First-principles data

With G0W0 with the Bethe-Salpeter equation (from r2SCAN), we obtain for beta-lithium orthophosphate (remark: estimated for the indirect exciton, with the direct one at 8.72 eV) a calculated optical gap by G0W0 and the Bethe-Salpeter equation of 8.59 eV. Experiment gives Li3PO4 (Pnma) an optical gap of 8.37 eV (single crystal, 78 K, optical absorption edge at K = 100 cm-1). With r2SCAN+U, we obtain for cubic Y3Al3V2O12 (Ia-3d) (remark: the magnetic order is undecided) a net magnetic moment of 0.20 μB per atom. Calculations on tetragonal YAl3S6 (I41/amd) with r2SCAN+rVV10 yield a formation energy of -1.45 eV per atom. With r2SCAN, we obtain for hexagonal ScAgPb (P63/mmc) a density of 9.04 g/cm³, a cohesive energy of 3.51 eV/atom and a states at Fermi level of 0.483 per eV per atom. Calculations on tetragonal CaTi2O4 (I41/a) with r2SCAN+U yield a formation energy of -3.21 eV per atom. With r2SCAN, we obtain for CsHgF2 (P4/mmm) a density of 5.60 g/cm³, an energy above competing phases of 77 meV/atom and a cohesive energy of 2.76 eV/atom. Calculations on orthorhombic Ti2V3P5 (Cmcm) with r2SCAN+rVV10 yield a largest atomic moment of 1.36 μB, a magnetisation of 0.00 T and a size of the spin polarisation at Fermi level of 0.00 %. With r2SCAN, we obtain for orthorhombic CoPdS2 (Pmmm) a volume of 17.6 Å³ per atom. With r2SCAN, we obtain for triclinic BaZn4O5 (P1) a net magnetic moment of 0.00 μB per atom. Calculations on orthorhombic WCo4Pd5 (Cmmm) with r2SCAN yield a bulk modulus of 206 GPa. Calculations on L12 Mn3Ir(1 1 1) surface with r2SCAN yield a work function of 4.66 eV. With r2SCAN+rVV10, we obtain for KMoAsS (R3m) a density of 4.99 g/cm³, an energy above competing phases of 88 meV/atom and a cohesive energy of 4.00 eV/atom. With r2SCAN+rVV10, we obtain for the (100) surface of MgAl2Se4 (I-4) a surface energy of 0.73 J/m². Calculations on tetragonal Na3Fe5O12 (I41/acd) with r2SCAN+U yield a volume of 11.4 Å³ per atom. With r2SCAN, we obtain for ZrGe3 (I4/mmm) a volume of 19.4 Å³ per atom. With r2SCAN, we obtain for trigonal BaNi9 (P-3) a density of 7.35 g/cm³, an energy above competing phases of 40 meV/atom, a cohesive energy of 4.36 eV/atom and a states at Fermi level of 1.07 per eV per atom.